| compound | symmetry | theory | remark | result | expt. |
|---|---|---|---|---|---|
| triclinic NiSi2Se5F | P-1 | r2SCAN+rVV10 | the magnetic order is undecided | largest site-resolved magnetic moment 0.52 Bohr magnetons; saturation magnetisation μ_0M_s 0.00 T; absolute spin polarisation at the Fermi level 0.00 %; energy by which FM order is favored over the best competing order 0.0 meV per magnetic atom | - |
| orthorhombic FeBeB2 | Amm2 | DFT (PBEsol) | the magnetic order is undecided | largest site-resolved magnetic moment 0.24 Bohr magnetons; saturation magnetisation μ_0M_s 0.00 T; absolute spin polarisation at the Fermi level 0.00 %; energy by which FM order is favored over the best competing order -1 meV per magnetic atom | - |
| TiMo6Te6 | C2/m | r2SCAN+rVV10 | - | largest site-resolved magnetic moment 1.26 Bohr magnetons; saturation magnetisation μ_0M_s 0.00 T; absolute spin polarisation at the Fermi level 0.00 %; energy by which FM order is favored over the best competing order -5 meV per magnetic atom | - |
| GdIn3O6 | Pcca | r2SCAN meta-GGA | - | largest site-resolved magnetic moment 6.84 Bohr magnetons; saturation magnetisation μ_0M_s 0.00 T; energy by which FM order is favored over the best competing order -2 meV per magnetic atom | - |
| CrRuO5 | Immm | r2SCAN+rVV10 | - | largest site-resolved magnetic moment 1.19 Bohr magnetons; saturation magnetisation μ_0M_s 0.00 T; absolute spin polarisation at the Fermi level 0.00 %; energy by which FM order is favored over the best competing order -38 meV per magnetic atom | - |
| orthorhombic BaMn2N2 | Immm | r2SCAN meta-GGA | - | largest site-resolved magnetic moment 3.20 Bohr magnetons; saturation magnetisation μ_0M_s 0.00 T; absolute spin polarisation at the Fermi level 0.00 %; energy by which FM order is favored over the best competing order -284 meV per magnetic atom | - |
| orthorhombic YFe | Cmcm | r2SCAN meta-GGA | - | largest site-resolved magnetic moment 2.69 Bohr magnetons; saturation magnetisation μ_0M_s 0.00 T; absolute spin polarisation at the Fermi level 0.00 %; energy by which FM order is favored over the best competing order -66 meV per magnetic atom | - |
| Co5Al2Te3 | P-3m1 | r2SCAN+rVV10 | the magnetic order is undecided | largest site-resolved magnetic moment 2.13 Bohr magnetons; saturation magnetisation μ_0M_s 0.00 T; absolute spin polarisation at the Fermi level 0.00 %; energy by which FM order is favored over the best competing order 0.0 meV per magnetic atom | - |
| tetragonal Fe5AsN4 | I-4m2 | r2SCAN+rVV10 | - | largest site-resolved magnetic moment 3.14 Bohr magnetons; saturation magnetisation μ_0M_s 0.00 T; absolute spin polarisation at the Fermi level 0.00 % | - |
| tetragonal NiPd5P | P4/mmm | r2SCAN meta-GGA | - | largest site-resolved magnetic moment 1.36 Bohr magnetons; saturation magnetisation μ_0M_s 0.00 T; absolute spin polarisation at the Fermi level 0.00 %; energy by which FM order is favored over the best competing order -22 meV per magnetic atom | - |
| tetragonal Ta2VBi | P4/nmm | r2SCAN+rVV10 | - | largest site-resolved magnetic moment 1.35 Bohr magnetons; saturation magnetisation μ_0M_s 0.00 T; absolute spin polarisation at the Fermi level 0.00 %; energy by which FM order is favored over the best competing order -56 meV per magnetic atom | - |
| monoclinic CuTiTeO5 | C2/m | r2SCAN+rVV10 | - | largest site-resolved magnetic moment 0.63 Bohr magnetons; saturation magnetisation μ_0M_s 0.00 T; energy by which FM order is favored over the best competing order -20 meV per magnetic atom | - |
| orthorhombic TmCrGe | Amm2 | r2SCAN meta-GGA | 4f moments left out | largest site-resolved magnetic moment 3.52 Bohr magnetons; saturation magnetisation μ_0M_s 0.00 T; absolute spin polarisation at the Fermi level 0.00 %; energy by which FM order is favored over the best competing order -326 meV per magnetic atom | - |
| ZrCoRh2 | P4/mmm | r2SCAN meta-GGA | - | largest site-resolved magnetic moment 2.09 Bohr magnetons; saturation magnetisation μ_0M_s 0.47 T; absolute spin polarisation at the Fermi level 48 %; energy by which FM order is favored over the best competing order 38 meV per magnetic atom | - |
| hexagonal Re3Tc3MnB3 | P63mc | r2SCAN meta-GGA | - | largest site-resolved magnetic moment 2.84 Bohr magnetons; saturation magnetisation μ_0M_s 0.00 T; absolute spin polarisation at the Fermi level 0.00 %; energy by which FM order is favored over the best competing order -27 meV per magnetic atom | - |
| orthorhombic IrO(AsO4) | P212121 | r2SCAN+rVV10 | - | largest site-resolved magnetic moment 0.28 Bohr magnetons; saturation magnetisation μ_0M_s 0.00 T; energy by which FM order is favored over the best competing order -6 meV per magnetic atom | - |
| triclinic CuTaWO7 | P1 | r2SCAN+rVV10 | - | largest site-resolved magnetic moment 0.95 Bohr magnetons; saturation magnetisation μ_0M_s 0.00 T; energy by which FM order is favored over the best competing order -56 meV per magnetic atom | - |
| monoclinic SrCa2BiN3 | C2/m | r2SCAN meta-GGA | - | largest site-resolved magnetic moment 0.24 Bohr magnetons; saturation magnetisation μ_0M_s 0.00 T; absolute spin polarisation at the Fermi level 0.00 %; energy by which FM order is favored over the best competing order -46 meV per magnetic atom | - |
| Cr2P | Pnma | DFT (PBEsol) | - | largest site-resolved magnetic moment 1.16 Bohr magnetons; saturation magnetisation μ_0M_s 0.00 T; absolute spin polarisation at the Fermi level 0.00 %; energy by which FM order is favored over the best competing order -18 meV per magnetic atom | - |
| hexagonal Mn3Ni | P63/mmc | r2SCAN meta-GGA | - | largest site-resolved magnetic moment 3.70 Bohr magnetons; saturation magnetisation μ_0M_s 0.80 T; absolute spin polarisation at the Fermi level 39 %; energy by which FM order is favored over the best competing order -199 meV per magnetic atom | - |
| tetragonal Co2Ga | I4/mmm | r2SCAN meta-GGA | - | largest site-resolved magnetic moment 1.74 Bohr magnetons; saturation magnetisation μ_0M_s 1.07 T; absolute spin polarisation at the Fermi level 58 %; energy by which FM order is favored over the best competing order 35 meV per magnetic atom | - |
| triclinic BaMnTaO5 | P-1 | r2SCAN+U | the magnetic order is undecided | largest site-resolved magnetic moment 3.40 Bohr magnetons; saturation magnetisation μ_0M_s 0.23 T; energy by which FM order is favored over the best competing order -5 meV per magnetic atom | - |
| orthorhombic V2O2(AsO4) | P212121 | r2SCAN+U | the magnetic order is undecided | largest site-resolved magnetic moment 1.43 Bohr magnetons; saturation magnetisation μ_0M_s 0.35 T; energy by which FM order is favored over the best competing order 0.0 meV per magnetic atom | - |
| Bi2Mo2O7 | Cc | r2SCAN+U | - | largest site-resolved magnetic moment 1.11 Bohr magnetons; saturation magnetisation μ_0M_s 0.31 T; energy by which FM order is favored over the best competing order 7 meV per magnetic atom | - |
| Mn2HfSe4 | C2/c | r2SCAN+rVV10 | - | largest site-resolved magnetic moment 4.34 Bohr magnetons; saturation magnetisation μ_0M_s 0.00 T; energy by which FM order is favored over the best competing order -44 meV per magnetic atom | - |
| orthorhombic LuYCo2C2 | Pmmm | r2SCAN meta-GGA | - | largest site-resolved magnetic moment 1.34 Bohr magnetons; saturation magnetisation μ_0M_s 0.00 T; absolute spin polarisation at the Fermi level 0.00 %; energy by which FM order is favored over the best competing order -52 meV per magnetic atom | - |
| TiMo6Mn | R-3m | r2SCAN meta-GGA | - | largest site-resolved magnetic moment 2.89 Bohr magnetons; saturation magnetisation μ_0M_s 0.16 T; absolute spin polarisation at the Fermi level 11 %; energy by which FM order is favored over the best competing order 62 meV per magnetic atom | - |
| trigonal CaFe2S4 | P-3m1 | r2SCAN+rVV10 | - | largest site-resolved magnetic moment 3.47 Bohr magnetons; saturation magnetisation μ_0M_s 0.00 T; energy by which FM order is favored over the best competing order -321.2 meV per magnetic atom | - |
| orthorhombic Ru2WO7 | Cmmm | r2SCAN+rVV10 | - | largest site-resolved magnetic moment 0.60 Bohr magnetons; saturation magnetisation μ_0M_s 0.00 T; absolute spin polarisation at the Fermi level 0.00 %; energy by which FM order is favored over the best competing order -50 meV per magnetic atom | - |
| orthorhombic LiFePO4 | Pnma | HSE06 hybrid DFT | - | largest site-resolved magnetic moment 3.46 Bohr magnetons; saturation magnetisation μ_0M_s 0.00 T; energy by which FM order is favored over the best competing order -13 meV per magnetic atom | ordered moment 3.93 μB (olivine, single crystal, for Fe, 10 K, single-crystal neutron diffraction), saturation moment per atom 0.6286 μB (orthorhombic olivine, single crystal, in a saturating field, 5 K, pulsed-field magnetization) |
| tetragonal Cs3MoF8 | I-42m | r2SCAN+U+rVV10 | the magnetic order is undecided | largest site-resolved magnetic moment 0.61 Bohr magnetons; saturation magnetisation μ_0M_s 0.05 T; energy by which FM order is favored over the best competing order 0.0 meV per magnetic atom | - |
| trigonal NiPd3Cu2 | P-3m1 | r2SCAN meta-GGA | the magnetic order is undecided | largest site-resolved magnetic moment 1.21 Bohr magnetons; saturation magnetisation μ_0M_s 0.23 T; absolute spin polarisation at the Fermi level 66 %; energy by which FM order is favored over the best competing order 2 meV per magnetic atom | - |